## K3OCl (space group Pnma)
r2SCAN+rVV10 results
shear modulus G: 10.0 GPa
Young's modulus: 26.4 GPa
lateral contraction ratio ν: 0.32
density ρ: 2.14 g/cm3
B: 24.7 GPa
universal anisotropy: 0.42

## Co2HfGe (space group Fm-3m)
r2SCAN meta-GGA results
shear modulus G: 81.2 GPa
Young's modulus: 213 GPa
lateral contraction ratio ν: 0.31
density ρ: 11.4 g/cm3
B: 190 GPa
universal anisotropy: 0.25

## LaCoCuP2 (space group I-4m2)
r2SCAN meta-GGA results
shear modulus G: 53.5 GPa
Young's modulus: 137 GPa
lateral contraction ratio ν: 0.28
density ρ: 6.42 g/cm3
B: 102 GPa
universal anisotropy: 0.69

## BaCrNiAs2 (space group I-4m2)
r2SCAN meta-GGA results
shear modulus G: 40.1 GPa
Young's modulus: 99.9 GPa
lateral contraction ratio ν: 0.24
density ρ: 6.26 g/cm3
B: 65.0 GPa
universal anisotropy: 0.21

## La2CoCuAg (space group P21/m)
r2SCAN meta-GGA results
shear modulus G: 19.1 GPa
Young's modulus: 51.2 GPa
lateral contraction ratio ν: 0.34
density ρ: 7.13 g/cm3
B: 51.7 GPa
universal anisotropy: 0.39

## Zn4MnSe5 (space group I-4)
r2SCAN+rVV10 results
shear modulus G: 25.4 GPa
Young's modulus: 67.4 GPa
lateral contraction ratio ν: 0.33
density ρ: 5.15 g/cm3
B: 65.1 GPa
universal anisotropy: 0.85
experimental value: Zn0.8Mn0.2Se (alloy, wurtzite, P63mc): density 5.0685 g/cm³ (X-ray density, X-ray diffraction)

## Sr2Zn3In (space group Cm)
r2SCAN meta-GGA results
shear modulus G: 22.9 GPa
Young's modulus: 57.2 GPa
lateral contraction ratio ν: 0.25
density ρ: 5.33 g/cm3
B: 36.6 GPa
universal anisotropy: 0.34

## ScPd6Au (space group P4/mmm)
r2SCAN meta-GGA results
shear modulus G: 51.1 GPa
Young's modulus: 139 GPa
lateral contraction ratio ν: 0.36
density ρ: 11.7 g/cm3
B: 168 GPa
universal anisotropy: 1.7

## Zr4O (space group R-3)
r2SCAN meta-GGA results
shear modulus G: 60.4 GPa
Young's modulus: 156 GPa
lateral contraction ratio ν: 0.30
density ρ: 6.61 g/cm3
B: 127 GPa
universal anisotropy: 0.17

## ScMgPdAu (space group F-43m)
r2SCAN meta-GGA results
shear modulus G: 36.4 GPa
Young's modulus: 98.2 GPa
lateral contraction ratio ν: 0.35
density ρ: 8.79 g/cm3
B: 109 GPa
universal anisotropy: 0.55

## niobium(IV) oxide (space group I41/a)
r2SCAN meta-GGA results
shear modulus G: 88.9 GPa
Young's modulus: 236 GPa
lateral contraction ratio ν: 0.33
density ρ: 5.90 g/cm3
B: 229 GPa
universal anisotropy: 0.28
experimental value: NbO2 (distorted rutile (alpha), I41/a): bulk modulus 236 GPa (single crystal, ultrasonic measurements); NbO2 (tetragonal, I41/a): shear modulus 97.19 GPa (296 K, Hill average from single-crystal constants, ultrasonic pulse), Poisson's ratio 0.319 (296 K, Hill average from single-crystal constants, ultrasonic pulse), density 5.9 g/cm³ (theoretical density)

## Sr4OF6 (space group P42/nmc)
r2SCAN meta-GGA results
shear modulus G: 30.1 GPa
Young's modulus: 79.0 GPa
lateral contraction ratio ν: 0.31
density ρ: 4.13 g/cm3
B: 70.1 GPa
universal anisotropy: 0.02

## RbCrUO6(OH)·H2O (space group P21/c)
r2SCAN meta-GGA results
shear modulus G: 10.4 GPa
Young's modulus: 26.4 GPa
lateral contraction ratio ν: 0.27
density ρ: 4.14 g/cm3
B: 17.8 GPa
universal anisotropy: 2.4

## Sr3CrN4 (space group Pbca)
r2SCAN meta-GGA results
shear modulus G: 36.1 GPa
Young's modulus: 92.8 GPa
lateral contraction ratio ν: 0.29
density ρ: 4.51 g/cm3
B: 70.8 GPa
universal anisotropy: 0.60

## double perovskite barium manganese tungstate
r2SCAN+U results
shear modulus G: 68.3 GPa
Young's modulus: 175 GPa
lateral contraction ratio ν: 0.28
density ρ: 7.28 g/cm3
B: 135 GPa
universal anisotropy: 0.16

## Ba2YbSbO6 (space group Fm-3m)
r2SCAN meta-GGA results
shear modulus G: 86.7 GPa
Young's modulus: 217 GPa
lateral contraction ratio ν: 0.25
density ρ: 7.51 g/cm3
B: 147 GPa
universal anisotropy: 0.12

## SrZnInGa2 (space group Imm2)
r2SCAN meta-GGA results
shear modulus G: 34.8 GPa
Young's modulus: 86.1 GPa
lateral contraction ratio ν: 0.24
density ρ: 6.10 g/cm3
B: 54.2 GPa
universal anisotropy: 0.07

## Mg2CoZn3 (space group R-3m)
r2SCAN meta-GGA results
shear modulus G: 58.2 GPa
Young's modulus: 141 GPa
lateral contraction ratio ν: 0.21
density ρ: 5.55 g/cm3
B: 80.0 GPa
universal anisotropy: 0.22

## Bi2O2(C4O4) (space group C2/m)
r2SCAN+rVV10 results
shear modulus G: 19.9 GPa
Young's modulus: 52.4 GPa
lateral contraction ratio ν: 0.32
density ρ: 5.74 g/cm3
B: 36.5 GPa
universal anisotropy: 15

## Ni5PtZn2 (space group Cmmm)
r2SCAN meta-GGA results
shear modulus G: 74.2 GPa
Young's modulus: 198 GPa
lateral contraction ratio ν: 0.33
density ρ: 10.9 g/cm3
B: 197 GPa
universal anisotropy: 1.5

## SrCa2GeO (space group P4/mmm)
r2SCAN meta-GGA results
shear modulus G: 49.1 GPa
Young's modulus: 115 GPa
lateral contraction ratio ν: 0.18
density ρ: 3.79 g/cm3
B: 59.4 GPa
universal anisotropy: 0.11

## BaCe2O4 (space group Pnma)
r2SCAN+U results
shear modulus G: 45.6 GPa
Young's modulus: 118 GPa
lateral contraction ratio ν: 0.30
density ρ: 6.54 g/cm3
B: 93.6 GPa
universal anisotropy: 0.20

## K2UTeO7 (space group P21/c)
r2SCAN meta-GGA results
shear modulus G: 21.6 GPa
Young's modulus: 56.9 GPa
lateral contraction ratio ν: 0.32
density ρ: 5.33 g/cm3
B: 38.3 GPa
universal anisotropy: 6.7

## Y3Ni2Ga7 (space group Cmmm)
r2SCAN meta-GGA results
shear modulus G: 55.8 GPa
Young's modulus: 140 GPa
lateral contraction ratio ν: 0.25
density ρ: 6.61 g/cm3
B: 93.8 GPa
universal anisotropy: 0.16

## BaAu2SnSeS3 (space group P1)
r2SCAN+rVV10 results
shear modulus G: 11.5 GPa
Young's modulus: 31.1 GPa
lateral contraction ratio ν: 0.35
density ρ: 6.42 g/cm3
B: 33.0 GPa
universal anisotropy: 1.5

## SrAgBiTe3 (space group P21/m)
r2SCAN+rVV10 results
shear modulus G: 18.1 GPa
Young's modulus: 46.8 GPa
lateral contraction ratio ν: 0.29
density ρ: 6.74 g/cm3
B: 35.8 GPa
universal anisotropy: 1.0

## HfNb3Cr8 (space group P3m1)
r2SCAN meta-GGA results
shear modulus G: 61.1 GPa
Young's modulus: 167 GPa
lateral contraction ratio ν: 0.37
density ρ: 8.61 g/cm3
B: 212 GPa
universal anisotropy: 0.64

## alpha-chromium(III) oxyhydroxide (space group R3m)
r2SCAN+U+rVV10 results
shear modulus G: 51.3 GPa
Young's modulus: 136 GPa
lateral contraction ratio ν: 0.33
density ρ: 4.10 g/cm3
B: 129 GPa
universal anisotropy: 5.0
experimental value: CrO(OH) (Pmn21): bulk modulus 191 GPa (300 K, synchrotron X-ray diffraction to 6.2 GPa); CrO(OH) (bracewellite, Pnma): density 4.286 g/cm³ (calculated from X-ray cell)

## Ca2IrPt3Ga4 (space group P-4m2)
r2SCAN meta-GGA results
shear modulus G: 33.4 GPa
Young's modulus: 91.7 GPa
lateral contraction ratio ν: 0.37
density ρ: 10.2 g/cm3
B: 121 GPa
universal anisotropy: 0.24

## MgNb3Co8 (space group P3m1)
r2SCAN meta-GGA results
shear modulus G: 41.9 GPa
Young's modulus: 117 GPa
lateral contraction ratio ν: 0.39
density ρ: 8.24 g/cm3
B: 183 GPa
universal anisotropy: 0.25

## MgNi6P4 (space group P-6m2)
r2SCAN meta-GGA results
shear modulus G: 58.5 GPa
Young's modulus: 158 GPa
lateral contraction ratio ν: 0.35
density ρ: 6.41 g/cm3
B: 181 GPa
universal anisotropy: 0.09

## CaRh6Ge4 (space group P-6m2)
r2SCAN meta-GGA results
shear modulus G: 77.5 GPa
Young's modulus: 204 GPa
lateral contraction ratio ν: 0.32
density ρ: 9.29 g/cm3
B: 184 GPa
universal anisotropy: 0.17